Simulation summary

AsNaS2 [Cc], P at the S position (4-fold site), site fraction 1/16
functional: DFT (r2SCAN)
calculated max. energy gap near E_F: 0.789 eV
calculated E_gap (HOMO-LUMO): 0.429 eV
expt.: undoped AsNaS2 (P21/c): band gap 2.23 eV

ordered Hf0.5Zr1.5S3 [C2/m]
functional: SevenNet-l3i5 (machine-learned potential)
bulk elastic modulus: 72 GPa

K3YCl6 (potassium yttrium chloride) [R-3]
functional: PET-MAD-S 1.6+D3(BJ) (machine-learned potential)
modulus of rigidity (Hill average): 5.49 GPa
isotropic Young's modulus in the Voigt–Reuss–Hill (VRH) scheme: 14.88 GPa
elastic stiffness constant C11: 32.09 GPa
elastic stiffness constant C12: 17.02 GPa
elastic stiffness constant C13: 11.82 GPa
elastic stiffness constant C33: 18.30 GPa

InGaAs2 [P-4m2], neutral Ga-on-In antisite, 32-atom cell
functional: evGW@r2SCAN
calculated max. energy gap near E_F: 0.648 eV
calculated E_gap (HOMO-LUMO): 0.648 eV
expt.: Ga0.5In0.5As (alloy): band gap 0.8 eV (polycrystal, 100 K, direct, n = 5e16 to 2.5e18 cm-3, photoconductivity)